Calculated properties

Q: What does GGA-PBE give for Li2NbBiO6 (R-3) (+1.5% biaxial strain in the (0001) plane)?
A: The cell length a is 5.345 Å, the unit-cell parameter c is 14.27 Å, the density ρ is 5.811 g/cm3, the mean nearest-neighbour (NN) spacing is 2.009 Å, the shortest center-to-vertex distance in the O coordination polyhedron is 1.994 Å and the distance from O to its farthest first-shell neighbor is 2.143 Å.

Experimentally, InP (P63mc) has a hole mass of 0.81 m_e (nanostructure, along c, magneto-photoluminescence up to 29 T).
Task: estimate the r²SCAN result for WZ indium monophosphide.
Answer: direction-averaged hole mass m_h (harmonic mean) 0.204 mₑ

Task: estimate the EAM (force field) result for NiCoFe₂ (P2/m) (remark: without LO-TO splitting).
Answer: top zone-centre optical mode 306 cm⁻¹

Task: estimate the MACE-MPA-0 (machine-learned potential) result for Ru3Co (P-6m2).
Answer: volume 13.2 Å³/atom

Task: estimate the rVV10 result for AlB2N3 (R32).
Answer: cell length a 4.717 Å, unit-cell parameter c 19.57 Å, density ρ 2.395 g/cm3 and mean nearest-neighbour (NN) spacing 1.536 Å

Task: estimate the PBE0@PBE result for WS3 (P4/ncc).
Answer: calculated minimum vertical band gap 2.034 eV

Measurements on CuCaP (hexagonal, planar Cu-P sheets, P63/mmc) find a band gap of 0.9 eV (film, optical transmission and reflection).
Task: estimate the r²SCAN result for CuCaP (P6₃/mmc) (+1% biaxial strain in the (0001) plane) (remark: doubtful: the gap is so narrow that the bands may be crossed or inverted).
Answer: calculated band gap E_g 0.14 eV

In experiments on CdO (Fm-3m), the volume is 12.94 Å³/atom (diffraction).
Task: estimate the GGA-PBEsol result for B1 cadmium monoxide.
Answer: volume 13.0 Å³/atom

Q: What does GGA-PBEsol give for Zr₃HfO₈ (P4̄m2) (-0.75% biaxial strain in the (001) plane)?
A: The strain perpendicular to the (001) plane is 0.332 %.

Task: estimate the r²SCAN result for Ga₂InP₃ (C222₁).
Answer: calculated band gap E_g 1.76 eV

Task: estimate the GGA-PBE result for MoSi3C4 (Cm) (-3% uniaxial strain along [001]) (remark: doubtful: the average over energy may be far from the value at the Fermi level itself, and can even change the other way).
Answer: electronic DOS in a window of about ±0.4 eV centered on the Fermi energy 0.232 states/eV per atom

Task: estimate the PET-MAD-S 1.6 (machine-learned potential) result for BiAlSc₂O₆ (R3) (-1% biaxial strain in the (0001) plane).
Answer: volume 11.4 Å³/atom